Computed values

formula	symmetry	observed	method	atomic volume [Å^3/atom]
gallium orthovanadate	P2/c	-	r2SCAN+U	9.6
Ba3PbSe4	Pm-3m	-	r2SCAN+rVV10	34.3
Fe4CoNi	P4/mmm	-	DFT-r2SCAN	11.6
OsMg2H6	Fm-3m	-	DFT-r2SCAN	8.2
KTmMo2O8	Pbcn	-	DFT-HSE06	15.6
Zn5Hg3Se8	Pm	-	DFT-r2SCAN	25.1
W4N8H7	R3m	-	rev-vdW-DF2	8.4
olivine-type NiLiAsO4	-	-	r2SCAN+U	10.6
Sn4Pd4Na	I4/m	-	DFT-r2SCAN	23.1
Pt3NiO4	Fmmm	-	r2SCAN+U	12.3
NdBN3H3	P6_3/m	-	r2SCAN+rVV10	10.6
InRuFeTa	F-43m	-	DFT-r2SCAN	15.5
β′-molybdic anhydride	-	volume 13.18 Å³/atom (diffraction)	r2SCAN+U	13.4
Au3Ag2	P4/m	-	DFT-r2SCAN	17.4
Cs2CuNbTe4	Fddd	-	DFT-r2SCAN	40.7
Nb3BaS6	P-62m	-	DFT-r2SCAN	23.5
PtTe5	P-3m1	-	r2SCAN+rVV10	28.6
TcFe2MnO6	R3	-	r2SCAN+U	10.6
NaLiZrWN4	Pc	-	DFT-r2SCAN	14.3
Ti5In2N4	P-3m1	-	DFT-r2SCAN	12.4
AlGa4In3Se12S8	P2	-	r2SCAN+rVV10	24.0
Ge2ON2	P6_3/m	Ge2ON2 (Cmc21): volume 13.68 Å³/atom (diffraction)	DFT-r2SCAN	16.9
PbBa2	Fm-3m	-	DFT-r2SCAN	50.9
PdMgCa7	F-43m	-	DFT-r2SCAN	37.8
BeB2C4N2	P-3m1	-	r2SCAN+rVV10	5.8
CuNa2As	Cmcm	-	DFT-r2SCAN	20.7
V2CSb	P6_3/mmc	-	DFT-r2SCAN	13.6
wurtzite BeO	P63mc	volume 6.90 Å³/atom (diffraction)	DFT-r2SCAN	6.9
Os3Sc3Ge2B	P-62m	-	DFT-r2SCAN	14.8
ScMg3Al5C6	Cm	-	r2SCANh	11.6
CaTiCl6	R-3	-	r2SCAN+rVV10	24.5
Cd3SiAs6	Pnn2	-	r2SCAN+rVV10	25.8